tetragonal perovskite KNbO₃, -0.8% biaxial strain in the (001) plane
functional: DFT (PBE)
remark: without LO-TO splitting
ω_max(Γ): 675 cm⁻¹
measured: unstrained KNbO3 (orthorhombic perovskite, Amm2): highest zone-centre phonon 602 cm⁻¹ (ceramic, 300 K, Raman scattering)

Ga₄P₂AsSb in P-42m, tetragonal
functional: DFT (LDA)
remark: without LO-TO splitting
ω_max(Γ): 342 cm⁻¹

In₆PAs₅ in Cm, monoclinic
functional: GFN1-xTB (tight binding)
remark: without LO-TO splitting
ω_max(Γ): 326 cm⁻¹

IrTe2 in Pnnm
functional: DFT (PBE)
remark: without LO-TO splitting
ω_max(Γ): 188 cm⁻¹